DFT results

* Hf2SrSnO6 in P4/mmm: r²SCAN calculated smallest direct gap 3.226 eV
* SrPbTi2O6 in P4/mmm, at 9 GPa: r²SCAN calculated smallest direct gap 2.514 eV
* ordered AlP0.75As0.25 in R3m, -3% uniaxial strain along [1-100]: HSE calculated smallest direct gap 2.888 eV
* HfSSe in P-3m1, at 2 GPa: HSE06@PBE calculated smallest direct gap 1.888 eV
* 3R-MoS2 in R3m, +2% uniaxial strain along [0001]: LDA calculated smallest direct gap 1.868 eV
* AlGaIn2P4 in Fmm2: LAK calculated smallest direct gap 2.191 eV
* HfSi2O6 in C222: GGA-PBEsol (remark: doubtful) calculated smallest direct gap 5.156 eV
* Ti2SrBaO6 in P4mm, +1.2% uniaxial strain along [100]: RPBE calculated smallest direct gap 2.396 eV [experimental value: Ti2SrBaO6 (alloy, Pm-3m): smallest direct gap 3.96 eV (film, optical transmittance)]
* MgCdSTe in P3m1, +1% biaxial strain in the (0001) plane: HSE calculated smallest direct gap 1.556 eV
* Al2Zn2O5 in P63/mmc, -1% biaxial strain in the (10-10) plane: GGA-PBEsol calculated smallest direct gap 2.088 eV
* wurtzite CdSe in P63mc: GW (G₀W₀@PBE) calculated smallest direct gap 1.329 eV [experimental value: band gap 1.7 eV (hexagonal)]
* rutile TiO2, +3% biaxial strain in the (100) plane, other dimensions held: PBE0 calculated smallest direct gap 3.991 eV [experimental value: unstrained TiO2 (rutile, P42/mnm): smallest direct gap 3.2 eV]
* Sc2TeO6 in R-3: GGA-PBEsol calculated smallest direct gap 2.908 eV
* HfSiN2O in Cm: HSE06@PBE calculated smallest direct gap 4.497 eV
* Mg4SeTe3 in Pmm2: PBEsol+D3(BJ) calculated smallest direct gap 2.082 eV
* ZrSiC2 in P3m1: rSCAN calculated smallest direct gap 0.563 eV